Computed values

tetragonal CsKH₂I₄ [I422, #97], under an applied pressure of 1 GPa
functional: DFT-r2SCAN
remark: without LO-TO splitting
highest Γ-point phonon frequency: 804 cm⁻¹

monoclinic Nb₄S₅Se₃ [Cm, #8]
functional: r2SCAN+D3(BJ)-ATM
electronic density of states near the Fermi level (within about 0.4 eV): 0.639 states/eV per atom

La2Co4Sb3As [Amm2]
functional: PBEsol+SOC
magnetic moment: 0.3 μB/atom

CaOsPtSi2 [I-4m2]
functional: MACE-MPA-0 (machine-learned potential)
bulk modulus B0: 137 GPa

cubic intermetallic Co₃Ni [Pm3̄m, #221]
functional: HISS
remark: doubtful: the cell isn't fully relaxed; without LO-TO splitting
highest Γ-point phonon frequency: 299 cm⁻¹

Pt3Te2 [R32]
functional: PET-OMat-S (machine-learned potential)
GH: 31.45 GPa
aggregate Young's modulus Y (VRH): 86.02 GPa
elastic stiffness c11: 155.7 GPa
elastic stiffness c12: 94.30 GPa
elastic stiffness c13: 77.28 GPa
elastic stiffness c33: 166.7 GPa

monoclinic Ba₂SrCaC₄O₁₂ [Pm, #6]
functional: B1WC
remark: doubtful: it includes the strain energy of another functional's geometry
energy relative to the composition-weighted average of BaCaC₂O₆ and BaSrC₂O₆ in their P21/m forms: 3.245 meV atom⁻¹

BaSr2Zn3O6 [C2], at 3 GPa
functional: DFT (LDA)
theoretical Eg^dir: 2.309 eV

InAl2N3 [I-4m2], +0.5% biaxial strain in the (001) plane
functional: DFT-r2SCAN
volume: 12 Å3/atom

monoclinic cesium rubidium lithium bromide (CsRbLi₄Br₆) [C2/m, #12]
functional: PET-MAD-S 1.6 (machine-learned potential)
bulk modulus B0: 21 GPa

Ga2Al2N3As [Pmm2]
functional: DFT (LDA)
remark: doubtful: it includes the strain energy of another functional's geometry
E_form: -0.8 eV/atom

trigonal hafnium titanium carbide (HfTi₅C₆) [P3̄m1, #164]
functional: DFT-PBEsol
electronic density of states near the Fermi level (within about 0.4 eV): 0.161 states/eV per atom
GH: 186.1 GPa
aggregate Young's modulus Y (VRH): 451.4 GPa
elastic stiffness c11: 503.6 GPa
elastic stiffness c12: 136.3 GPa
elastic stiffness c13: 147.0 GPa

tetragonal intermetallic BaSrPt [I4mm, #107]
functional: DFT-r2SCAN
remark: doubtful
Fermi velocity averaged over the Fermi surface: 2.996 10⁵ m/s

orthorhombic intermetallic CaLaIrZn [Amm2, #38]
functional: MS1
E_form: -0.4 eV/atom

tetragonal LiAlSiSe₄ [I4̄, #82]
functional: r2SCAN+D3(BJ)+SOC
hole effective mass mh* harmonically averaged over directions: 0.571 m_0

tetragonal intermetallic AgPdAu₆ [I4/mmm, #139]
functional: DFT-PBEsol
volume: 17 Å3/atom

CaCu2Si [P63/mmc]
functional: DFT-HSE06
elastic stiffness c33: 108.3 GPa
elastic stiffness c44: 18.96 GPa
ν (Hill average): 0.258
longitudinal wave speed cL in a polycrystal: 5.174 km s⁻¹
polycrystalline transverse sound velocity: 2.955 km s⁻¹
θD from elastic constants: 371.8 K

wurtz-stannite CZSiS, (001) in-plane biaxial strain of -0.75%
functional: DFT-PBEsol
ε(0): 10

SrScPt2Zn [I-4m2]
functional: BEEF-vdW
volume: 22 Å3/atom

cubic intermetallic Mg₃ZrIr₄ [Im3̄m, #229]
functional: DFT-HSE06
remark: doubtful: it includes the strain energy of another functional's geometry
E_form: -0.7 eV/atom

orthorhombic cobalt monoboride (CoB) [Pnma, #62], (001) in-plane biaxial strain of +1.6%
functional: DFT-HSE06
strain energy: 6.459 meV atom⁻¹
average in-plane normal stress (+ tensile, − compressive): 8.440 GPa

Al3Ga2N4As [R3m]
functional: DFT-r2SCAN
frequency of the lowest Γ-point optical mode (negative values denote imaginary frequencies): 39.44 cm⁻¹

rhombohedral barium lead oxide (BaPbO₃) [R3m, #160]
functional: DFT-r2SCAN
volume: 16 Å3/atom
observed: BaPbO3 (C2/m): volume = 15.47 Å³/atom (diffraction)

cubic intermetallic CrMn₂Ga [Fm3̄m, #225], ε_biax = +2.4% in the (001) plane, all other strains zero
functional: DFT (LDA)
magnetic moment: 0.9 μB/atom

monoclinic intermetallic Ti₅Al₂ [C2/m, #12], under an applied pressure of 12 GPa
functional: HISS
remark: doubtful: the average over energy may be far from the value at the Fermi level itself, and can even change the other way
electronic density of states near the Fermi level (within about 0.2 eV): 0.509 states/eV per atom

trigonal intermetallic CoNi₃Cu₂ [P3m1, #156]
functional: DFT-PBEsol
electronic density of states near the Fermi level (within about 0.2 eV): 0.968 states/eV per atom
electron spin polarization in an energy window around EF: -61.09 %
GH: 91.90 GPa
aggregate Young's modulus Y (VRH): 240.8 GPa
elastic stiffness c11: 376.8 GPa
elastic stiffness c12: 149.4 GPa

hexagonal Na₃Ba₃P₂Sb [P6̄2m, #189]
functional: DFT-r2SCAN
E_form: -1.0 eV/atom

HfTiAl2 [P4/mmm]
functional: optB88-vdW
theoretical energy gap: 0.0 eV

orthorhombic francium copper silver oxide (Fr₂CuAgO₄) [Amm2, #38]
functional: DFT-r2SCAN
maximum zone-centre phonon frequency ω_max of the modelled cell: 635.4 cm⁻¹
energy relative to the composition-weighted average of FrCuO₂ and FrAgO₂ in their Cmcm forms: 8.805 meV atom⁻¹

AuAg4 [Immm]
functional: DFT-HSE06
frequency of the lowest Γ-point optical mode (negative values denote imaginary frequencies): 48.87 cm⁻¹

triclinic AlPOS₃ [P1, #1]
functional: B3PW91
volume: 22 Å3/atom

Sc2InAlN4 [R3m]
functional: vdW-DF-cx
conduction-band effective mass: 0.43 m_0